Computed values

Q: What does PET-OMat-S (machine-learned potential) give for Y₂Fe₂Ga (space group No. 10)?
A: The volume is 20 Å³/atom.

Task: estimate the SevenNet-0 (machine-learned potential) result for BaCa2La3Ge3Sn3 (space group C2).
Answer: volume 30 Å³/atom

Q: What does HSE06 give for Zr3In2Al (space group P4/mmm)?
A: The volume is 21 Å³/atom.

Task: estimate the PET-OMat-S (machine-learned potential) result for Sr3Zn2Sn2 (space group Immm).
Answer: volume 32 Å³/atom

When TeO2 (P41212) is measured, the volume is 14.70 Å³/atom (diffraction).
Q: What does r²SCAN+D4 give for TeO₂ (space group No. 43)?
A: The volume is 16 Å³/atom.

Q: What does MACE-MPA-0 (machine-learned potential) give for Sc₇Ga₅Ge₆O₃₀ (space group No. 1)?
A: The volume is 12 Å³/atom.

Task: estimate the LDA result for Pb₃SrO₄ (space group No. 65).
Answer: volume 17 Å³/atom

Q: What does PBEsol give for GaAlTe3 (space group Cc)?
A: The volume is 31 Å³/atom.

Task: estimate the MACE-MPA-0 (machine-learned potential) result for Mg₄AuO₅ (space group No. 87).
Answer: volume 11 Å³/atom

Q: What does rev-vdW-DF2 give for Pd₂CuAgBr₁₂ (space group No. 12)?
A: The volume is 28 Å³/atom.

Task: estimate the r²SCAN+rVV10 result for V6Cr2Mo3In (space group Immm).
Answer: volume 14 Å³/atom

Task: estimate the r²SCAN+D3(BJ)-ATM result for Na₂ZrCl₆ (space group No. 148).
Answer: volume 26 Å³/atom

Q: What does MACE-MPA-0 (machine-learned potential) give for HfTiMoC₂N (space group No. 44)?
A: The volume is 11 Å³/atom.

Task: estimate the MACE-MPA-0 (machine-learned potential) result for BaInTeO6 (space group P312).
Answer: volume 17 Å³/atom

Measurements on BiF3 (Fm-3m) find a volume of 12.10 Å³/atom (295 K, diffraction).
Task: estimate the HSE06 result for orthorhombic BiF₃.
Answer: volume 15 Å³/atom

Task: estimate the PET-MAD-S 1.6+D3(BJ) (machine-learned potential) result for K₂SBr₃Cl₃ (space group No. 42).
Answer: volume 27 Å³/atom